Calculated properties

LaKO2 in P6_3/mmc, gold substitutional on potassium, 1 out of 8 by r2SCAN -> energy of substitution 2.79 eV
MoSi2-type PdTi2 in I4/mmm, tungsten substitutional on palladium, 1 out of 9 by r2SCAN -> DOS within ~0.4 eV of EF 0.748 states/eV per atom
AlGaS3 in Pnma by LDA (remark: doubtful: it includes the strain energy of another functional's geometry) -> E_form -1.04 eV atom⁻¹
L21 AlCo2Zr by r2SCAN -> a 6.044 Å [experiment: a = 6.078 Å]